First-principles data

| Formula | Space group | Case | Theory | Remark | Result | experimental value |
|---|---|---|---|---|---|---|
| Ge3AsO4F3 | P1 | - | PBEsol | - | atomic volume 17 Å3/atom | - |
| Al8Pd3Pt3 | P2/m, monoclinic | - | r2SCAN | - | DOS near EF (about ±0.4 eV) 0.255 states/eV per atom | - |
| RuBi2AlO6 | R-3 | - | r2SCAN | - | formation energy per atom -1.6 eV atom⁻¹ | - |
| C12H8Br2AuN4 | P-1, triclinic | external pressure of 10 GPa | r2SCAN+D4 | doubtful: the average over energy may be far from the value at the Fermi level itself, and can even change the other way | DOS near EF (about ±0.4 eV) 0.101 states/eV per atom | - |
| GePt3 | P63/mmc, hexagonal | - | PBEsol | - | atomic volume 15 Å3/atom | - |
| AuBa2Ir | R3m, rhombohedral | - | r2SCAN | - | lattice parameter a 4.597 angstrom; unit cell dimension c 25.44 angstrom; mass density 7.103 g cm⁻³; ⟨dNN⟩ 2.999 angstrom | - |
| AlGaN2 | P3m1 | P3m1 order with 25% unlike pairs | r2SCAN | - | atomic volume 11 Å3/atom | - |
| Ni | R-3m | - | EAM (force field) | - | atomic volume 11 Å3/atom | Ni (Fm-3m): volume = 10.94 Å³/atom (diffraction) |